TiVC2 (R3m, rhombohedral)
functional: DFT-r2SCAN
computed band gap: 0.00 eV

BeGa2SiN4 (I-42m, tetragonal)
functional: DFT-HSE06
computed band gap: 4.72 eV

WIr (P4/mmm, tetragonal)
functional: DFT-HSE06
computed band gap: 0.00 eV

BaSrCa2Li (P4/mmm), on the lattice of BaSrCa2Cu
functional: DFT-HSE06
computed band gap: 0.00 eV

RbKPdBrCl3 (Pm)
functional: DFT-HSE06
computed band gap: 2.98 eV

ordered Mg0.75Hg0.25O (P3m1, trigonal)
functional: DFT-HSE06
computed band gap: 1.45 eV

Li2NaZnF6 (Fm-3m)
functional: DFT-PBEsol
computed band gap: 0.00 eV

Sr2Ca4TeSe5 (C2), +3.38% shear strain between [100] and [010]
functional: GW (G0W0@r2SCAN)
computed band gap: 3.59 eV

BaAuSn2Ge (I4mm, tetragonal)
functional: DFT-HSE06
computed band gap: 0.00 eV

cubic BaCl2 (Fm-3m)
functional: r2SCAN50
computed band gap: 9.58 eV

BaRh2Sn (R-3m, rhombohedral), -0.75% uniaxial strain along [0001]
functional: DFT-HSE06
computed band gap: 0.00 eV

rhombohedral nickel carbide, +2% uniaxial strain along [11-20]
functional: r2SCAN+rVV10
computed band gap: 0.00 eV

Ga4TiO8 (C2/m, monoclinic)
functional: HLE17
computed band gap: 2.67 eV

SrY2Al9 (R-3m, rhombohedral)
functional: M06-SX
computed band gap: 0.00 eV

Ga3AlBP5 (R3m)
functional: DFT-PBEsol
computed band gap: 0.74 eV

Sc5Cr (Cmmm, orthorhombic)
functional: DFT-HSE06
remark: not the ground state
computed band gap: 0.00 eV

RbScTe2 (R-3m, rhombohedral), -0.5% uniaxial strain along [1-100]
functional: DD-RSH-CAM+SOC
computed band gap: 1.64 eV

Hf3N4 (hafnium(IV) nitride) (R-3m, rhombohedral)
functional: DFT (LDA)
computed band gap: 0.94 eV
expt.: Hf3N4 (cubic (c-Hf3N4), I-43d): band gap = 1.8 eV

Sc6RhP2 (P-62m, hexagonal)
functional: DFT-HSE06
computed band gap: 0.00 eV

Cu2GaBTe4 (I-4, tetragonal), -0.5% uniaxial strain along [100]
functional: DFT (LDA)
computed band gap: 0.72 eV

YScIn2N4 (I-4m2), +4.5% biaxial strain in the (001) plane
functional: DFT-r2SCAN
computed band gap: 1.64 eV

ZrTiZn (P4/mmm)
functional: r2SCAN-L
computed band gap: 0.00 eV

TaTi2Al4 (I4/mmm)
functional: DFT-HSE06
computed band gap: 0.00 eV

SnTiF6 (Fm-3m, cubic)
functional: DSH
computed band gap: 6.38 eV

Mg2GaSbN4 (Pmn21)
functional: DFT-HSE06
computed band gap: 2.68 eV

ordered AlP0.75Sb0.25 (Pmm2, orthorhombic)
functional: DFT-HSE06
computed band gap: 1.08 eV

CaLaZn (I4mm, tetragonal)
functional: LDA+SOC
computed band gap: 0.00 eV

Cr3Si-type Nb3Rh, +1% uniaxial strain along [110], other dimensions held
functional: DFT-HSE06
computed band gap: 0.00 eV
expt.: unstrained Nb3Rh (Pm-3n): band gap = 0 eV (a metal, no gap)

Sr3SSe2 (Immm, orthorhombic)
functional: PBEsol+D3(BJ)
computed band gap: 2.20 eV

CsK2TlCl4 (P2/m, monoclinic)
functional: r2SCAN+SOC
computed band gap: 4.21 eV

PtPdSe4 (C2/m, monoclinic), +1.5% biaxial strain in the (100) plane, other dimensions held
functional: r2SCAN+D3(BJ)-ATM
computed band gap: 0.00 eV

BAl2N3 (Cc, monoclinic), -2% biaxial strain in the (100) plane
functional: vdW-DF-cx
computed band gap: 2.85 eV